First-principles data

Calculations on SrAl₂B₂O₇ (R32) with PBEsol yield an average high-frequency dielectric constant of 2.498, a static refractive index n(0) averaged over directions of 1.581 and an extraordinary minus ordinary refractive index of -0.077.
Calculations on L12 VRh₃ (-0.75% uniaxial strain along [111]) with PBEsol yield a cell volume per atom of 13 Å³/atom. Experimentally, unstrained VRh3 (Pm-3m) has a volume of 13.55 Å³/atom (diffraction).
Calculations on CsKAs₂O₄ (C2) with PBEsol yield a wavenumber of the lowest-lying optical phonon at the Brillouin zone centre (negative if imaginary) of 40.06 cm⁻¹, an average high-frequency dielectric constant of 3.348 and a static refractive index n(0) averaged over directions of 1.830.
Calculations on In₂Ga₂PSb₃ (Cm) (at 1.5 GPa) with LDA (remark: doubtful: the gap is so narrow that the bands may be crossed or inverted) yield a computed band gap Eg of 0.1 eV.
Calculations on RuNi₅Sn₂ (I4/mmm) with LDA (remark: doubtful) yield an enthalpy of formation of -0.1 eV per atom.
Calculations on Zr2GeN (P63/mmc) with r2SCAN yield an intrinsic resistivity at 300 K of 25 uOhm cm.
With PBEsol, we obtain for CdZn₄S₂Te₃ (Cm) a cell volume per atom of 25 Å³/atom.
Calculations on FePt₅ (Cmmm) with SOGGA11 yield a total magnetic moment per atom of 0.7 μB per atom.
With PET-OMat-S (machine-learned potential), we obtain for Zr₂Co (I4/mmm) a Voigt–Reuss–Hill shear modulus of 36.45 GPa, an aggregate Young's modulus Y (VRH) of 98.51 GPa, a second-order elastic constant C11 of 189.2 GPa, a second-order elastic constant C12 of 74.25 GPa, a second-order elastic constant C13 of 82.39 GPa and a second-order elastic constant C33 of 143.0 GPa.
Calculations on In₂GeCl₂Br₂ (Immm) with rVV10 yield a K0 of 27 GPa.
Calculations on Mg₃ZnSeTe₃ (Cm) (-0.75% biaxial strain in the (100) plane) with PET-OMAD-S (machine-learned potential) yield a wavenumber of the lowest-lying optical phonon at the Brillouin zone centre (negative if imaginary) of 32.55 cm⁻¹.
Calculations on KLi₂P (R-3m) with DD-r2SCANH yield a computed smallest valence-to-conduction band gap at the same k-point of 1.813 eV.